| Crystal | Symmetry | Case | Functional | Remark | Computed bandgap [eV] | experiment |
|---|---|---|---|---|---|---|
| Cu2LiSr | R-3m | - | r2SCAN+SOC | - | 0.0 | - |
| PtK2S2 | Cmc2_1 | pressure: 2 GPa | AM05 | - | 1.2 | - |
| Pt3Si2 | R-3m | - | HSE06 hybrid DFT | - | 0.0 | - |
| VTi5CN5 | P3m1 | - | HSE03 | - | 0.0 | - |
| CeCuGe | P63/mmc | -0.8% biaxial strain in the (0001) plane | HSE06 hybrid DFT | - | 0.0 | - |
| CoZnSi | P21/m | on the lattice of CoAlSi | HSE06 hybrid DFT | - | 0.0 | - |
| ZnPd6Mo | P4/mmm | - | AM05 | - | 0.0 | - |
| hexagonal ZnTe | P6_3mc | +3% (11-20) biaxial strain, out-of-plane dimension fixed | HSE06 hybrid DFT | - | 1.8 | ZnTe (P63mc): band gap 2.3 eV (nanostructure, micro-photoluminescence of single nanowires at room temperature) |
| Gd3ScO | Pm-3m | at 4.5 GPa | HISS | not the ground state | 0.0 | - |
| SnZnP2 | P-4m2 | - | LDA (VWN) | - | 0.4 | SnZnP2 (chalcopyrite, I-42d): band gap 1.45 eV (300 K, direct, undoped) |
| NiLi5 | P-62m | - | HSE06 hybrid DFT | - | 0.0 | - |
| Al3MnTiZrHf | P3m1 | - | HSE06 hybrid DFT | doubtful | 0.0 | - |
| SnSi3O8 | Immm | - | DD-RSH-CAM+SOC | - | 7.7 | - |
| W2Ta2CN3 | Pmm2 | - | HSE06 hybrid DFT | - | 0.0 | - |
| In2Ga5As4Sb3 | R3m | - | HSE06 hybrid DFT | - | 0.0 | - |
| BiSc2NaO6 | R3 | pressure: 8 GPa | LDA (VWN) | - | 2.0 | - |